Computed values

Q: What does SCAN give for Ba<sub>2</sub>CdO<sub>3</sub> (Immm, orthorhombic) (remark: doubtful: it includes the strain energy of another functional's geometry)?
A: The formation energy from the elements is -2.2 eV per atom.

In experiments on unstrained BN (hexagonal, AA' stacking, P63/mmc), the highest zone-centre phonon is 1367 cm⁻¹ (infrared spectroscopy).
Task: estimate the rVV10 result for BN (Fmm2, orthorhombic) ([001], [100] shear strain component = +6.75%) (remark: without LO-TO splitting).
Answer: highest Γ-point phonon frequency 1369 cm^-1